Computed values

With HSE06, we obtain for In3PTe3 [Pmn21] a calculated E_g^dir of 0.58 eV and a calculated band gap with SOC of 0.52 eV.

Calculations on BaBi2O4 [C2/m] with HSE06 yield a calculated E_g^dir of 3.92 eV and a calculated band gap with SOC of 3.79 eV.

With r2SCAN+U, we obtain for CrHfF6 [I4/mmm] a calculated E_g^dir of 1.87 eV.

With HSE06, we obtain for GaSe (gallium selenide) [Pnnm] a calculated E_g^dir of 2.31 eV and a calculated band gap with SOC of 1.93 eV. Experimentally, GaSe (hexagonal) has a band gap of 2.03 eV (298 K). Experimentally, GaSe (phase not stated) has a smallest direct gap of 2.13 eV (single crystal, 10 K, direct, at zone centre, n=1 exciton energy plus binding energy, excitonic reflection spectrum).

With r2SCAN, we obtain for MnO2 (manganese dioxide) [Fd-3m] a calculated E_g^dir of 2.38 eV. As measured, MnO2 (P42/mnm) has a band gap of 0.26 eV (powder).

Calculations on Hf3SnO8 [P2] with HSE06 yield a calculated E_g^dir of 5.63 eV and a calculated band gap with SOC of 5.51 eV.

With HSE06, we obtain for Bi2O2(SO3) [P1] (NSP calculation) a calculated E_g^dir of 3.68 eV and a mass per unit volume of 7.64 g/cm^3.

With r2SCAN, we obtain for layered LCO a calculated E_g^dir of 1.96 eV.

With HSE06, we obtain for Sc11Ga20ReO48 [F222] a calculated E_g^dir of 2.38 eV.

With r2SCANh, we obtain for BeCAs2 [I-42d] a calculated E_g^dir of 1.98 eV and a mass per unit volume of 4.98 g/cm^3.

With HSE06, we obtain for K2TeOF4 [Cmcm] a calculated E_g^dir of 6.55 eV and a calculated band gap with SOC of 6.36 eV.

Calculations on Cu2SnSe2S [Cc] with HSE06 yield a calculated E_g^dir of 0.37 eV and a calculated band gap with SOC of 0.35 eV.

With HSE06, we obtain for Ag3P11 [Cm] a calculated E_g^dir of 1.86 eV and a calculated band gap with SOC of 1.44 eV.

With r2SCAN, we obtain for 3R-copper gallium oxide a calculated E_g^dir of 2.20 eV. In experiments on CuGaO2 (Pna21), the band gap is 1.47 eV (powder, diffuse reflectance absorption edge).

With HSE06, we obtain for Ag2HgSe2 [P21/c] a calculated E_g^dir of 0.84 eV and a calculated band gap with SOC of 0.81 eV.

Calculations on Ag8Cd3Sn4WSe12S4 [Cm] with HSE06 yield a calculated E_g^dir of 0.37 eV.

With HSE06, we obtain for Cu6Zn3Sn3Se4S8 [Cm] a calculated E_g^dir of 0.93 eV.

Calculations on ZnAlPSe [R3m] with HSE06 yield a calculated E_g^dir of 3.12 eV and a calculated band gap with SOC of 2.83 eV.

With HSE06, we obtain for Ni2V4O9 [Cc] a calculated E_g^dir of 1.18 eV.

Calculations on AgCdGaTe3 [Cm] with HSE06 yield a calculated E_g^dir of 0.74 eV and a calculated band gap with SOC of 0.59 eV.

Calculations on tetragonal beryllium sulfate with HSE06 yield a calculated E_g^dir of 9.20 eV, a mass per unit volume of 2.42 g/cm^3 and an energy above the convex hull of competing phases of -208 meV/atom. Experimentally, BeSO4 (I-4) has a density of 2.4 g/cm³ (298 K).

With r2SCAN, we obtain for cubic STO [Pm-3m] a calculated E_g^dir of 2.61 eV. Experimentally, it has a smallest direct gap of 3.74 eV (photoelectrolysis quantum efficiency).

Calculations on Sr(N3)2 (strontium azide) [Fddd] with HSE06 yield a calculated E_g^dir of 5.00 eV, a mass per unit volume of 2.67 g/cm^3 and an energy above the convex hull of competing phases of 103 meV/atom. In experiments on it, the density is 2.73 g/cm³.

With r2SCANh, we obtain for Nb3Sb2Te5 [Pm-3m] a calculated E_g^dir of 1.05 eV, a calculated band gap with SOC of 0.96 eV, a mass per unit volume of 8.02 g/cm^3 and an energy above the convex hull of competing phases of -8 meV/atom.

With HSE06, we obtain for MgCdS2 [Pmc21] a calculated E_g^dir of 3.29 eV and a calculated band gap with SOC of 3.28 eV.

Calculations on NaUF6 [Fm-3m] with HSE06 yield a calculated E_g^dir of 4.36 eV and a calculated band gap with SOC of 4.04 eV.

With HSE06, we obtain for Cd2SeO5 [C2/c] a calculated E_g^dir of 1.79 eV and a calculated band gap with SOC of 1.79 eV.

Calculations on AgV3O8 [C2/m] with HSE06 yield a calculated E_g^dir of 1.24 eV and a calculated band gap with SOC of 1.10 eV.

Calculations on pyrochlore Nd2Tc2O7 with r2SCAN (remark: 4f levels left out) yield a calculated E_g^dir of 1.61 eV and a calculated band gap with SOC of 1.42 eV.

With HSE06, we obtain for cubic perovskite potassium zinc fluoride a calculated E_g^dir of 8.07 eV.

With HSE06, we obtain for CaLaMgTaO6 [Pc] a calculated E_g^dir of 5.90 eV and a calculated band gap with SOC of 5.83 eV.

With HSE06, we obtain for In6WO12 [R-3] a calculated E_g^dir of 3.77 eV and a calculated band gap with SOC of 3.76 eV.